[DFT-HSE06] hcp ruthenium, +3% uniaxial strain along [0001]: calculated band gap = 0.00 eV; vs expt.: unstrained Ru (P63/mmc): band gap = 0 eV (a metal, no gap)
[QSGW] rock-salt NaCl [Fm-3m], +0.8% biaxial strain in the (110) plane: calculated band gap = 9.32 eV; vs expt.: unstrained NaCl (Fm-3m): band gap = 8.5 eV
[rev-vdW-DF2] Ca2SCl2 [P-3m1] (remark: without LO-TO splitting): top optical phonon = 289 cm-1
[DFT-PBEsol] IrRu4Ti3 [#166]: volume = 14.1 Å³/atom
[PET-OMat-S (machine-learned potential)] Ta2BaKO6 [#225]: volume = 13.6 Å³/atom
[DFT-r2SCAN] CuAgBa2Te2F2 [#115], at 3 GPa: calculated band gap = 1.68 eV
[DFT-PBEsol] ordered Sr0.5Ca0.5Se0.5Te0.5 [#160]: elastic Debye temperature = 257.2 K
[LDA+SOC] PtSr2H4 [#139], +2% biaxial strain in the (001) plane, other dimensions held: lowest optical phonon at the zone centre (negative if imaginary) = 83.31 cm⁻¹
[optB88-vdW] AlCo2Ge [#123]: volume = 11.9 Å³/atom
[DFT-PBEsol] Co3WTi4 [#123] (remark: without LO-TO splitting): top optical phonon = 336 cm-1
[DFT-HSE06] ordered In0.5Ga0.25Al0.25As [#6]: highest zone-centre vibration of the computed cell = 352.4 cm⁻¹, energy of mixing from In3AlAs4 and Ga3AlAs4 in the Amm2 structure = 18.15 meV/atom
[DFT (LDA)] PdPtSi4 [#123], at 15 GPa: volume = 14.4 Å³/atom